First-principles data

When thallium hafnium chloride (Tl2HfCl6) in #225 is calculated with HSEsol, the magnetic moment is 0.00 μB per atom.

When iron indium gallium sulfide (Fe2In3Ga3S12) in #173 is calculated with r2SCAN, the formation energy is -0.66 eV per atom.

We ran r2SCAN on the W-Co-Ir-Ga compound WCo2Ir4Ga in #123 (non-spin-polarized) and found that its bulk modulus is 306 GPa.

We ran r2SCAN on the V-Mn-Be compound VMnBe4 in #164 and found that its magnetic moment is 0.00 μB per atom.

When Mn4AsBr5 in I-4 is calculated with r²SCAN+U+rVV10, the volume is 25.3 Å³ per atom.

When Sr2(NO3)(OH)3 in P-62m is calculated with HSE06, the formation energy is -1.60 eV per atom.

We ran HSE06 on tungsten molybdenum telluride (WMoTe4) in #51 and found that its theoretical band gap is 1.23 eV.

When cerium thorium phosphide (CeThP2) in #123 is calculated with PBE, the largest atomic moment is 0.54 μB, the magnetisation is 0.08 T, the size of the spin polarisation at Fermi level is 54 % and the lead of parallel spins over the best other order is 9 meV per magnetic atom.

When norbergite-type Fe3BO6 is calculated with HSE06, the theoretical band gap is 3.15 eV.

We ran r2SCAN on LiReNF5 in P-1 and found that its magnetic moment is 0.00 μB per atom.

When the Mn-Ni-Al compound Mn3Ni8Al5 in #221 is calculated with r2SCAN, the magnetic moment is 0.88 μB per atom.

When the Lu-Pt-Au compound LuPtAu in #216 is calculated with PBE, the magnetic moment is 0.00 μB per atom.

We ran r2SCAN on Rb2Sr4PbBi2 in I4/mmm and found that its volume is 47.1 Å³ per atom.

We ran r2SCAN on YbBi2O4I in #123 and found that its largest atomic moment is 0.90 μB, its magnetisation is 0.00 T and its lead of parallel spins over the best other order is -3 meV per magnetic atom. As measured, it has a saturation moment per atom of 0.225 μB (tetragonal P4/mmm, powder, in a saturating field, 0.4 K, isothermal magnetization up to 70 kOe).

We ran r²SCAN+rVV10 on trigonal Rb2GeF6 and found that its formation energy is -3.06 eV per atom.

When FeO in I41md is calculated with r²SCAN+U, the volume is 10.0 Å³ per atom. Measurements on FeO (R-3m) find a volume of 10.04 Å³/atom (12 K, diffraction).

We ran r²SCAN+rVV10 on rubidium manganese antimonide (RbMnSb) in #129 and found that its volume is 31.0 Å³ per atom. Experiment gives it a volume of 31.60 Å³/atom (diffraction).

When calcium europium nitride (CaEu3N2) in #160 is calculated with r²SCAN+U, the energy of the trivalent state above the divalent one is 0.49 eV per ion and the shrinkage in volume from the divalent to the trivalent state is 12.7 %.

When lanthanum beryllium hydride (LaBe2H7) in #148 is calculated with r2SCAN, the magnetic moment is 0.00 μB per atom.

We ran r2SCAN on the Sc-Os-Pb compound Sc5OsPb3 in #193 and found that its magnetic moment is 0.00 μB per atom.

We ran r²SCAN+U on La2FeVO6 in P21/c and found that its volume is 12.2 Å³ per atom.

When CaBeB2C in #62 is calculated with r2SCAN, the volume is 10.0 Å³ per atom.

We ran r2SCAN on BiCdO2Br in C2/m and found that its formation energy is -1.24 eV per atom.

When KIF6 in #63 is calculated with PBE, the density is 1.94 g/cm³, the energy above competing phases is 12 meV/atom and the cohesive energy is 3.08 eV/atom.